Calculated properties

Formula; Symmetry; System; Functional; Remark; Result; expt.
ZnCdMg₂O₄; Pm; neutral V_{O} center (next to 1 Cd, 1 Mg and 2 Zn), +0.8% biaxial strain in the (001) plane of the ordered structure, 32-atom supercell; SCAN; -; "computed widest gap near the Fermi level 1.996 eV; computed gap between filled and empty levels 1.996 eV"; -
ordered SnS₀.₄Se₀.₆; C2/m; As_{S} center, site fraction 1/6; MACE-MPA-0 (machine-learned potential); -; substitution energy 0.8 eV; -
MnPS₃; C2/m; 2D sheet, N = 2 layers; rev-vdW-DF2; not the ground state; largest spin moment on one atom 4.272 μB; -
SnTiBa₂O₆; Amm2; neutral V_{Ba} center, supercell of 30 atoms; HSE; -; "computed widest gap near the Fermi level 3.056 eV; computed gap between filled and empty levels 0.000 eV; largest spin moment on one atom 0.228 μB"; -
Hg₄SeTeS₂; Pmm2; -; GGA-PBEsol; doubtful; "shear modulus (Hill average) 13.46 GPa; Young's modulus (Hill average) 37.19 GPa; Poisson's ratio (Hill average) 0.381; longitudinal speed of sound in a polycrystal 2.995 km/s; transverse speed of sound in a polycrystal 1.313 km/s; elastic Debye temperature 144.4 K"; -
Cs2TiPS; P2/m; Se substituting for P, 1 in 5; GGA-PBE; doubtful; "lattice constant a 3.644 Å; lattice constant c 3.743 Å"; -
NbMnP₂(101̄0) surface; P3̄m1; film 5.6 angstroms in thickness; GGA-PBEsol; -; work function 4.9 eV; -
ZrHf₄CN₄; Cm; neutral V_{N} center (site 1 of 4), supercell size: 30 atoms, reference: pure elements; GGA-PBEsol; -; formation energy 3.5 eV; -
ordered Sn₀.₅Si₀.₅C; P3m1; Pb_{Sn} center (site 2 of 3), site fraction 1/12; GGA-PBEsol; -; "lattice constant a 3.326 Å; lattice constant c 16.45 Å; mean distance from the doped site to its 4 nearest neighbours 2.189 Å; change in volume per atom 0.569 %"; -
NiCoFe(100) surface; I4mm; film 6.1 angstroms in thickness; GGA-PBEsol; -; magnetic moment 1.7 μB/atom; -
ordered Al₀.₅Ga₀.₅As; P4/mmm; -; GGA-PBE; -; bulk modulus 77 GPa; -
cubic Ag2O; Pn-3m; neutral Li interstitial, 24-atom cell, Ag-rich; revPBE; doubtful: it includes the strain energy of another functional's geometry; formation energy -1.1 eV; -
PtZrSe₃Te; Cm; 2D sheet, N = 2 layers; PBE+D3(BJ); -; "mean distance to the nearest neighbour 2.586 Å; height between the outermost atoms 9.770 Å; mean spacing of the layers 6.221 Å"; -
InScNBi; P3m1; -; CHGNet 0.3.0 (machine-learned potential); doubtful: it relaxed to a cell whose proportions differ from the given one's by over 8%; volume 23 Å³/atom; -
LiO₄I; I4₁/a; 2D sheet, N = 4 layers; PBEsol+D3(BJ); -; ionization potential 8.4 eV; -
Hf₃Se₅S; P31m; -; HSE; -; computed band gap 1.1 eV; -
HfZnSb₂; R3m; neutral Cuᵢ center, supercell of 28 atoms; PBE0; doubtful; net spin moment of the cell 1 μB; -
zinc-blende AlP; F-43m; (110) surface, 9.7 Å film; PET-OMAD-S+D3(BJ) (machine-learned potential); -; surface energy 1.3 J/m2; -
Ta₂O₅(010) surface; Cmmm; film 19.7 angstroms in thickness; GGA-PBEsol; -; computed band gap 0.7 eV; bulk Ta2O5 (phase not stated): band gap = 3.85 eV (crystalline)
Zr₂N; P4₂/mnm; -; GGA-PBEsol; -; density of states within about 0.2 eV of the Fermi level 0.511 states/eV per atom; -
InAs; I4̄m2; P_{As} center, -3% (001) epitaxial strain, dopant fraction 1/16; HSE06+D3(BJ)-ATM; -; "computed widest gap near the Fermi level 0.503 eV; computed gap between filled and empty levels 0.503 eV"; undoped InAs (cubic, F-43m): band gap = 0.36 eV (300 K)
rock-salt PbTe; Fm-3m; Bi substituting for Pb, 1 in 16; SevenNet-l3i5 (machine-learned potential); -; substitution energy 0.5 eV; -
orthorhombic CsPbBr3; Pnma; (010) surface, 6.8 Å film; PBE+D3(BJ); -; ionization potential 5.7 eV; CsPbBr3 (Pnma): ionisation energy = 5.8 eV (film)
AlB2P3; Cmc21; (110) surface, 10.3 Å film; PBE0@PBE; -; computed band gap 2.4 eV; -